DFT results

LDA predicts that the (100) GeSnO4 surface (#65) (9.8 Å thick layer) has an electron affinity χ of 7.48 eV.
r2SCAN+SOC gives a neutral silicon vacancy defect (site 4 of 4) in TiZrSi4 (#38) (periodic cell with 30 atoms) a DOS near E_F (about ±0.4 eV) of 0.281 states/eV per atom.
PBE+D3(BJ) gives a sheet of VCl3 (R-3) (2 layers) an E_vac − E_F of 5.84 eV.
PBEsol gives a zirconium-for-titanium substitution in titanium orthosilicate (#5) (on 1 of 6 sublattice sites) an energy of substitution of -0.36 eV.
PBE predicts that a neutral tin antisite on the selenium site in a sheet of Sn2SeS3 (periodic cell with 36 atoms) (remark: doubtful) has an ionisation energy of 5.56 eV.
Stillinger-Weber (force field) predicts that Zn2TeSe (#115) has a V/N of 25.6 Å³ per atom.
PBEsol predicts that the (11-20) surface of ZnAl3C3 (R3m) (6.8 Å film) has a DOS near E_F (about ±0.2 eV) of 0.456 states/eV per atom.
PBE+D3(BJ) gives a neutral antimony vacancy defect (next to 2 S and 4 Te) in Sb6STe8 (#2) (periodic cell with 30 atoms) an average outward displacement of the defect's nearest neighbors of 0.015 angstrom and a maximum host-atom displacement of 0.275 angstrom.
PBE gives a freestanding sheet of B4PN3 an average nearest-neighbor distance of 1.518 angstrom, a z_max − z_min of the atomic positions of 0.000 angstrom, a lattice parameter along the a axis of 5.405 angstrom, an average nearest-neighbor distance around N (CN = 3) of 1.504 angstrom and an average nearest-neighbor distance around P (CN = 3) of 1.746 angstrom.
MS2 gives the (100) Ga2PAs surface (#31) (4.0 Å thick layer) an electron affinity χ of 3.75 eV.
r2SCAN predicts that the (100) SnGe4 surface (#12) (12.1 Å film with H-terminated surfaces) has an ionisation energy of 4.59 eV.
PBE predicts that Al2In4As5P (P1) has a density ρ of 4.746 g cm⁻³, an average nearest-neighbor distance of 2.509 angstrom, a lattice parameter along the a axis of 7.322 angstrom, a length of lattice vector b of 7.324 angstrom, a c-axis lattice parameter of 7.327 angstrom and an average nearest-neighbor distance around In (CN = 4) of 2.652 angstrom.
When ZnGeP2 (I-42d) is measured, the volume is 20.05 Å³/atom (diffraction). r2SCAN gives chalcopyrite ZnGeP2 (I-42d) a V/N of 19.9 Å³ per atom.
PBE gives a neutral Ge vacancy in Si4GeSn3 (P2) (32-atom cell, from the pure elements) a defect formation enthalpy ΔH_f of 1.57 eV.
r2SCAN predicts that a neutral zinc vacancy defect in ZnCaF4 (#15) (periodic cell with 24 atoms) has a calculated widest gap in the density of states around E_F of 6.451 eV and a calculated gap between the highest occupied and lowest unoccupied levels of 0.099 eV.
PBEsol gives AuPt (#166) a DOS near E_F (about ±0.2 eV) of 0.607 states/eV per atom and an average Fermi velocity of 6.270 10⁵ m/s.